| Crystal | Space group | Case | observed | Functional | Result |
|---|---|---|---|---|---|
| Ge7S2Te5 | Cm | As substituting for Te (site 3 of 5), 1 in 15 | - | HSE06 | computed widest gap in the density of states around EF 0.597 eV; computed E_gap (HOMO-LUMO) 0.000 eV |
| F6MgMo | C2/m, no. 12 | - | - | HSE06+D3(BJ) | computed widest gap in the density of states around EF 3.332 eV; computed E_gap (HOMO-LUMO) 2.222 eV; max. atomic spin moment ms 1.278 Bohr magnetons |
| CdMg3S8Zn4 | P3m1, no. 156 | - | - | DSH | computed widest gap in the density of states around EF 3.636 eV; computed E_gap (HOMO-LUMO) 3.636 eV |
| copper(II) tantalate | Immm, no. 71 | W-for-Ta substitution (W_Ta), site fraction 1/8 | undoped CuTa2O6 (phase not stated): band gap = 2.4 eV | HSE06 | computed widest gap in the density of states around EF 2.213 eV; computed E_gap (HOMO-LUMO) 0.000 eV; total magnetization of the cell 3 Bohr magnetons; max. atomic spin moment ms 0.658 Bohr magnetons |
| Ag2CO3 | P21/m | Ni substituting for Ag, 1 in 12 | undoped Ag2CO3 (monoclinic, P21/m): band gap = 2.5 eV | PBEsol | computed widest gap in the density of states around EF 0.237 eV; computed E_gap (HOMO-LUMO) 0.237 eV |
| AsClHg3S4 | P63mc, no. 186 | O-for-Cl substitution (O_Cl), site fraction 1/4 | AsClHg3S4 (P63mc): optical gap = 2.41 eV (taken as an indirect gap, at room temperature, from a Tauc plot of absorption, on a single crystal) | DD-RSH-CAM | computed widest gap in the density of states around EF 1.510 eV; computed E_gap (HOMO-LUMO) 1.510 eV; total magnetization of the cell 1 Bohr magnetons; max. atomic spin moment ms 0.157 Bohr magnetons |
| MoSe2Te6W3 | P-6m2, no. 187 | neutral Te-site vacancy (V_Te) (site 1 of 3), calculated in a cell of 36 atoms | - | HISS+SOC | computed widest gap in the density of states around EF 0.487 eV; computed E_gap (HOMO-LUMO) 0.487 eV |
| Mg6NiO8 | Fm-3m, no. 225 | - | - | PBEsol+SOC | computed widest gap in the density of states around EF 2.846 eV; computed E_gap (HOMO-LUMO) 1.446 eV |
| Li4SSe | P4/mmm, no. 123 | neutral Se on the S site (Se_S), calculated in a cell of 48 atoms | - | DD-RSH-CAM | computed widest gap in the density of states around EF 4.644 eV; computed E_gap (HOMO-LUMO) 4.644 eV |
| γ-trisilicon tetranitride | - | Mg-for-Si substitution (Mg_Si) (6-fold site), dopant: Mg, 4.17% | undoped Si3N4 (γ, spinel, Fd-3m): band gap = 5.05 eV (direct) | HSE06 | computed widest gap in the density of states around EF 4.274 eV; computed E_gap (HOMO-LUMO) 0.000 eV |
| AlGa4In2Sb7 | Imm2, no. 44 | neutral Ga on the In site (Ga_In), calculated in a cell of 28 atoms | - | HSE06 | computed widest gap in the density of states around EF 0.600 eV; computed E_gap (HOMO-LUMO) 0.600 eV |
| In2SSe | P63mc, no. 186 | Ga-for-In substitution (Ga_In) (site 1 of 4), site fraction 1/24 | - | DD-RSH-CAM | computed widest gap in the density of states around EF 1.698 eV; computed E_gap (HOMO-LUMO) 1.698 eV |